{"formula": "ordered Si0.5Sn0.5", "sg": "R-3m, no. 166", "case": "+2% biaxial strain in the (11-20) plane", "xc": "DFT (PBE)", "remark": "doubtful: so small a gap may close between the k-points", "calculated VBM–CBM gap [eV]": 0.0}
{"formula": "alpha-cristobalite-type carbon dioxide", "case": "at 6 GPa", "xc": "DFT (PBEsol)", "calculated VBM–CBM gap [eV]": 6.3}
{"formula": "PtBrCl", "sg": "Cc, no. 9", "case": "+1.5% biaxial strain in the (010) plane", "xc": "rev-vdW-DF2", "calculated VBM–CBM gap [eV]": 0.6}
{"formula": "In3GaO6", "sg": "R3", "xc": "RPBE", "calculated VBM–CBM gap [eV]": 1.5}
{"formula": "GaAlO3", "sg": "Cm, no. 8", "xc": "PBE0@PBE", "calculated VBM–CBM gap [eV]": 5.5, "experimental value": "GaAlO3 (alloy, R-3c): band gap = 6.45 eV (film, XPS energy-loss onset)"}
{"formula": "NaLaTi2O6", "sg": "P4/mmm", "case": "on the lattice of NaLaHf2O6", "xc": "r2SCAN meta-GGA", "calculated VBM–CBM gap [eV]": 2.0}
{"formula": "YNbN2S", "sg": "P-6m2, no. 187", "xc": "DFT-LDA", "remark": "doubtful: the gap is so narrow that the bands may be crossed or inverted", "calculated VBM–CBM gap [eV]": 0.1}
{"formula": "InAl2AsBi2", "sg": "Cm", "xc": "HSEsol", "calculated VBM–CBM gap [eV]": 0.0}
{"formula": "ordered BaZr0.5Ti0.5O3", "sg": "Pmm2, no. 25", "case": "at 3 GPa", "xc": "HSE06 hybrid DFT", "calculated VBM–CBM gap [eV]": 3.9, "experimental value": "BaZr0.5Ti0.5O3 (alloy, Pm-3m) at ambient pressure: band gap = 3.3 eV (diffuse reflectance)"}
{"formula": "Sn3GeSi8", "sg": "Cm, no. 8", "case": "-2% uniaxial strain along [010]", "xc": "RPBE", "calculated VBM–CBM gap [eV]": 0.0}
{"formula": "ordered Ge0.5Si0.5O2", "sg": "Cmmm, no. 65", "xc": "GW (G₀W₀@PBEsol)", "calculated VBM–CBM gap [eV]": 5.1}
{"formula": "Ga4Al2N3As3", "sg": "P3m1, no. 156", "xc": "LAK", "calculated VBM–CBM gap [eV]": 0.0}
{"formula": "MgSiAs2O8", "sg": "Amm2, no. 38", "case": "-2% uniaxial strain along [010]", "xc": "HSE06@PBE", "calculated VBM–CBM gap [eV]": 4.3}
{"formula": "Li2Ni3Ga", "sg": "R-3m", "case": "+2% biaxial strain in the (10-10) plane, other dimensions held", "xc": "DFT (PBEsol)", "calculated VBM–CBM gap [eV]": 0.0}
{"formula": "Ba2SO", "sg": "P4/mmm, no. 123", "xc": "HSE06@PBE", "calculated VBM–CBM gap [eV]": 3.0}
{"formula": "ordered Cd0.25Mg0.5Zn0.25O", "sg": "Amm2, no. 38", "case": "+2.4% biaxial strain in the (001) plane", "xc": "HSE06@PBE", "calculated VBM–CBM gap [eV]": 3.0}